First-principles data

Within PBEsol, monoclinic Ag2AlBTe2Se2 [C2] is found to have a mean electron effective mass of 0.13 m_e.

trigonal Sr3As2 (tristrontium diarsenide) [P-3m1] was studied in M08-HX, where its calculated band gap equals 2.89 eV.

B20 nickel monosilicide [P213] was studied in BEEF-vdW (remark: without LO-TO splitting), where its highest zone-center phonon frequency equals 372 cm-1. Measurements on NiSi (Pnma) find a highest zone-centre phonon of 398 cm⁻¹ (film, Raman scattering at room temperature).

Cd2Hg2SSe2Te [Amm2] was studied in PET-OMat-S (machine-learned potential), where its volume equals 30.9 Å³/atom.

Within SevenNet-l3i5 (machine-learned potential), orthorhombic CdPb2Sn2Te5 [Imm2] is found to have a volume of 33.1 Å³/atom.

Within r2SCAN+rVV10, orthorhombic ScNi2In [Immm] is found to have a volume of 14.9 Å³/atom.

trigonal Be2CdZnO4 [P3m1] was studied in MACE-MPA-0 (machine-learned potential), where its elastic constant C44 equals 31.29 GPa, its Poisson's ratio (Hill average) equals 0.356, its longitudinal speed of sound in a polycrystal equals 6.160 km/s, its transverse speed of sound in a polycrystal equals 2.911 km/s and its elastic Debye temperature equals 445.2 K.

Within HSE06, rhombohedral CdInAsS [R3m] (-0.75% uniaxial strain along [0001]) is found to have a volume of 27.0 Å³/atom.

Within PBEsol, tetragonal Ti2Ag2Cu2InAl [P-4m2] is found to have a density of states within about 0.2 eV of the Fermi level of 0.514 states/eV per atom.

trigonal CaMg2Se3 [P-3m1] was studied in MACE-MPA-0+D3(BJ) (machine-learned potential), where its shear modulus (Hill average) equals 41.91 GPa, its Young's modulus (Hill average) equals 102.8 GPa, its elastic constant C11 equals 115.5 GPa, its elastic constant C12 equals 35.10 GPa, its elastic constant C13 equals 36.76 GPa and its elastic constant C33 equals 116.0 GPa.

orthorhombic NbRu5 [Cmmm] was studied in r2SCAN, where its density of states within about 0.4 eV of the Fermi level equals 0.988 states/eV per atom and its highest zone-centre vibration of the computed cell equals 236.6 cm⁻¹.

orthorhombic NaMgLa2 [Pmm2] was studied in PET-OMat-S (machine-learned potential) (remark: without LO-TO splitting), where its highest zone-center phonon frequency equals 169 cm-1.

Within vdW-DF-cx, orthorhombic MgWO4 (magnesium tungsten oxide) [Cmcm] (remark: doubtful) is found to have a mean electron effective mass of 4.00 m_e.

monoclinic TeOBr2I2 [C2/m] was studied in LDA (remark: doubtful: it includes the strain energy of another functional's geometry), where its formation energy equals -0.61 eV/atom.

Within PBEsol, cubic Mg4SSe3 [Pm-3m] is found to have a lowest optical phonon at the zone centre (negative if imaginary) of 80.30 cm⁻¹.

orthorhombic Sc2InGaN4 [Amm2] (-1.2% uniaxial strain along [100]) was studied in PBEsol, where its calculated smallest direct gap equals 2.084 eV.